Calculated properties

- G-phase Nb6Ni16Si7: r2SCAN cell volume per atom 12 Å^3/atom
- AgBi8Sc7(BO3)16 in #2: r2SCANh computed fundamental gap including spin–orbit effects 1.60 eV, density ρ 5.54 g/cm^3
- Zr2IrAu3 in #38: r2SCAN B_0 172 GPa
- Be7Al2P2S4Cl6 in C222, Cl vacancy: the study of a defect in DD-RSH-CAM (with r2SCAN+rVV10's lattice and size correction) DD-RSH-CAM depth of the anion-vacancy donor level below the CBM 0.86 eV, DD-RSH-CAM acceptor ionisation energy of the defect, measured from the valence band edge 4.02 eV, DD-RSH-CAM energy separation between the deepest defect level and the nearer of the VBM and CBM 0.86 eV
- Ba4Mn4MoO3(PO4)(P2O7)3 in P1: r2SCAN+U density ρ 4.37 g/cm^3, E_compound − E_competing phases 60 meV per atom
- Nd3Ac5O12(0001) surface in #156: r2SCAN surface energy per unit area 0.9 J/m2
- Li3Sb(OH)6F2 in #166: r2SCAN+rVV10 net spin moment 0.0 μ_B/atom
- β-selenium dioxide(010) surface: r2SCAN+rVV10 surface energy per unit area 0.4 J/m2
- ilmenite-type manganese metastannate in #148: r2SCAN+U cell volume per atom 12 Å^3/atom; vs expt.: volume = 12.02 Å³/atom (diffraction)
- Au4Ge5P3 in P1: r2SCAN net spin moment 0.0 μ_B/atom
- Ba2CuAgAs2 in #51: r2SCAN+rVV10 density ρ 6.33 g/cm^3, E_compound − E_competing phases 7 meV per atom, E_coh per atom 3.90 eV/atom
- MgIn2Se2S2 in #74: HSE06 computed E_g 1.1 eV
- Cd30SnSe24S8 in #215: r2SCAN+rVV10 shear modulus 14 GPa, Young's modulus of elasticity 38 GPa
- Li2Cu2Mg2PH4Cl9 in P1: r2SCAN cell volume per atom 19 Å^3/atom
- SbC2N2F5(101) surface in #63: r2SCAN+rVV10 surface energy per unit area 0.1 J/m2
- InSiSe3 in #162: r2SCAN+rVV10 E_form -0.6 eV/atom
- TeSO6 in #12: HSE06 computed smallest direct band-gap energy E_g,dir 2.60 eV, computed fundamental gap including spin–orbit effects 2.44 eV
- AgCuGaBS4 in #7: r2SCAN+rVV10 net spin moment 0.0 μ_B/atom
- NaAgAl2F8 in #38: r2SCAN density ρ 3.80 g/cm^3, E_compound − E_competing phases 15 meV per atom, E_coh per atom 4.80 eV/atom
- MnTiO4 in #14: r2SCAN+U computed E_g 1.4 eV
- cobalt gallate in #74: HSE06 computed smallest direct band-gap energy E_g,dir 2.62 eV, density ρ 6.08 g/cm^3, E_compound − E_competing phases 24 meV per atom
- BaTb2Rh3Ir3 in #164: r2SCAN (remark: 4f levels left out) computed E_g 0.0 eV
- Y2AuAlO5(11-20) surface in #187: r2SCAN ionization energy 4.5 eV
- Ba6Mg19Al4 in #71: r2SCAN shear modulus 24 GPa, Young's modulus of elasticity 57 GPa
- Sr10GaGe5(112) surface in #97: r2SCAN electron work function 2.3 eV
- Si7C7H9 in #8: r2SCAN r2SCAN high-frequency relative permittivity 3.87
- Li4Ag5CuCd4In10S24 in #81, neutral Cu-site vacancy, Cu-rich: r2SCAN+rVV10 defect formation enthalpy ΔH_f 0.0 eV
- NaCrSnO4 in Pmc21: r2SCAN B_0 148 GPa
- CsZr2As3 in #164: r2SCAN E_form -1.1 eV/atom
- AgMo2(PO4)3 in C2: r2SCAN+U cell volume per atom 14 Å^3/atom
- ordered HfGa0.5Al0.5(10-1) surface in #14: r2SCAN electron work function 4.5 eV
- CsZr4N5 in R3m: r2SCAN+rVV10 net spin moment 0.0 μ_B/atom